Calculated properties

At the HSE06+D3 level, B20 cobalt monosilicide shows a formation energy of -0.51 eV/atom. In experiments on CoSi (P213), the formation enthalpy is -100.4 kJ/mol, or -0.5203 eV/atom (298 K). At the r2SCAN+U+rVV10 level, molybdenum oxide dichloride (MoOCl2) [C2/m, no. 12] shows a formation energy of -1.44 eV/atom. In the lab, it shows a formation enthalpy of -126 kcal/mol (298 K). At the r2SCAN+rVV10 level, marcasite-type osmium diphosphide [Pnnm, no. 58] shows a formation energy of -0.61 eV/atom. Experimentally, it has a formation enthalpy of -31.5 kcal/mol, or -0.455 eV/atom (298 K). At the vdW-DF2 level, cubic vacancy-ordered double perovskite rubidium hexaiodotellurate(IV) shows a formation energy of -0.80 eV/atom. At the rVV10 level, inverse spinel cobalt gallate [Imma, no. 74] shows a formation energy of -1.64 eV/atom. At the B3LYP level, brunogeierite (iron(II) orthogermanate) shows a formation energy of -1.71 eV/atom. At the r2SCAN+rVV10 level, D022 VAl3 [I4/mmm] shows a formation energy of -0.33 eV/atom. In the lab, it shows a formation enthalpy of -111 kJ/mol (at 298 K, by calorimetry). According to vdW-DF-cx, Re2C [P63/mmc] has a formation energy of -0.12 eV/atom. According to rVV10, A15 triniobium aluminide [Pm-3n, no. 223] has a formation energy of -0.18 eV/atom. Experimentally, it has a formation enthalpy of -77 kJ/mol (powder, 298 K, Knudsen effusion vapour pressure). According to optB86b-vdW, stannite-type CZGeSe has a formation energy of -0.33 eV/atom. At the revPBE+D3 level, gamma-tungstia (remark: D3 may have made this false) shows a formation energy of -2.04 eV/atom. Measurements on it find a formation enthalpy of -194 kcal/mol (298 K). According to AM05, type-I clathrate Ba4Cu3Ge20 has a formation energy of -0.29 eV/atom.